When Ga3Al2P5 (R3m) is calculated with GGA-PBEsol, the hole mass (harmonic mean over directions) is 0.260 m_e. When AgCrS2 (R3m) (under biaxial strain of +2% in the (0001) plane, other dimensions fixed) is calculated with HSEsol, the calculated band gap is 1.80 eV. When TaNbN2 (Imm2) (+1.5% biaxial strain in the (001) plane) is calculated with DFT-LDA, the energy relative to the unstrained cell is 12.68 meV/atom and the mean in-plane stress, positive in tension is 12.55 GPa. When HfZrNb2O8 (P2/m) (+0.8% uniaxial strain along [001]) is calculated with GGA-PBE, the calculated band gap is 0.00 eV. We ran PBE+D3(BJ) on ordered Se1.5S5.5As (P-1) (-1.6% [001] uniaxial strain) and found that its calculated smallest direct gap is 0.853 eV. We ran GGA-PBEsol on ZnTeO4 (F-43m) and found that its bulk modulus is 64 GPa. In experiments on Ta2O5 (Pmmm) at ambient pressure, the volume is 12.73 Å³/atom (diffraction). When lambda-Ta2O5 (Pbam) (under an applied pressure of 10 GPa) is calculated with PW91, the volume is 12.0 Å³/atom. When a 2D sheet of As2Te3 (in-plane strain: +0.8%, biaxial) is calculated with GGA-PBEsol, the lowest optical phonon at the zone centre (negative if imaginary) is 36.39 cm⁻¹. We ran DFT-LDA on Fe2Co3Ni3 (Pmmm) and found that its net magnetic moment is 1.48 μB/atom. When Si2CO6 (C2) (+1.2% uniaxial strain along [010]) is calculated with DFT-LDA, the hole mass (harmonic mean over directions) is 2.671 m_e, the energy relative to the unstrained cell is 0.387 meV/atom and the uniaxial stress, positive in tension is 1.324 GPa. When AgIn (R-3m) is calculated with GGA-PBEsol, the density is 9.317 g/cm³, the mean distance to the nearest neighbour is 2.936 Å, the lattice constant a is 3.154 Å, the lattice constant c is 13.82 Å and the mean distance from the Ag site to its 6 nearest neighbours is 2.936 Å. We ran PBE+U on Ba3SrMn2O6 (Cc) and found that its lattice constant a is 5.949 Å, its lattice constant b is 11.51 Å, its lattice constant c is 12.61 Å and its β of the conventional cell is 94.10 °. When ScN (Fm-3m) is measured, the volume is 10.94 Å³/atom (diffraction). When cubic ScN is calculated with PET-MAD-S 1.6 (machine-learned potential), the volume is 11.2 Å³/atom. Measurements on PbS (Fm-3m) find a volume of 25.98 Å³/atom (200 K, diffraction). We ran GGA-PBEsol on B1 PbS and found that its volume is 25.7 Å³/atom. We ran PBE+D3(BJ) on BaLi2S2 (P-3m1) and found that its hole mass (harmonic mean over directions) is 0.631 m_e. We ran GGA-PBE on Mn11In4Sn (P2/m) and found that its volume is 15.8 Å³/atom.